Simulation summary

Formula	Space group	Case	Method	Result	experiment
type-II clathrate Na₃Si₁₇	-	-	vdW-DF-cx	vL 7.80 km/s; speed of sound (shear) 4.46 km/s; Debye temperature TD 544 K	Debye temperature = 575 K (type-II clathrate, calorimetric, heat capacity)
defect stannite HgIn₂Te₄	-	-	PBEsol	bulk modulus 28 GPa	bulk modulus = 29.9 GPa (defect stannite, single crystal, ultrasonic pulse superposition)
PbVO₂(SeO₃)F	Pbca	structure from r2SCAN relaxation	HISS	theoretical band gap Eg 4.55 eV	PbVO2(SeO3)F (orthorhombic): band gap = 2.69 eV
paraelectric SbSI	Pnma	on the r2SCAN+rVV10 structure	HSE06	theoretical Eg^dir 2.39 eV	smallest direct gap = 1.88 eV (paraelectric, along c, 298 K, E parallel to c, absorption edge)
rock salt EuTe	Fm3̄m	-	rVV10	C33 99.2 GPa; C44 15.3 GPa; C66 15.3 GPa	C44 = 16.3 GPa (single crystal, 77.6 K, ultrasonic velocities)
Pr₂Te₄O₁₁	C2/c	-	vdW-DF-cx	a-axis length 12.668 Å; unit-cell edge length b 5.217 Å; lattice parameter c 16.285 Å; unit cell parameter beta 106.45 °	-
Heusler Co₂MnGe	-	-	r2SCANh	a-axis length 5.684 Å	a = 5.743 Å (L2_1 Heusler, bulk)
RbInS2	C2/c	-	LAK	enthalpy of formation -1.25 eV/atom	-
geikielite (MgTiO₃)	R3̄	structure from r2SCAN relaxation	RPA	bulk modulus 176 GPa	bulk modulus = 161 GPa (single crystal, high-pressure single-crystal X-ray diffraction)
LaNiO2	P4/mmm	-	r2SCAN+rVV10	a-axis length 3.944 Å; lattice parameter c 3.343 Å	a = 3.958, c = 3.363 Å (infinite-layer tetragonal, 300 K, powder XRD)
TiBr₂	P3̄m1	-	r2SCAN	average volume per atom 27.7 Å3/atom	-
η-TiNi₃	P6₃/mmc	-	r2SCAN+D3	a-axis length 5.024 Å; lattice parameter c 8.191 Å	a = 5.101, c = 8.307 Å (D0_24)
3C-GaP	-	-	HSE06+D3	bulk modulus 95 GPa	bulk modulus = 88.7 GPa
orthorhombic TbMnO₃	-	-	RPBE	electronic part of the relative permittivity (εel) 7.06	electronic permittivity = 5.7 (single crystal, along b, ellipsometry at 23-42 K)
spessartine (Mn₃Al₂Si₃O₁₂)	-	-	LDA	average volume per atom 9.4 Å3/atom	volume = 9.79 Å³/atom (261 K, diffraction)
α-PdSn₂	-	-	B3LYP	enthalpy of formation -0.27 eV/atom	formation enthalpy = -150 kJ/mol (at 300 K, by direct drop calorimetry)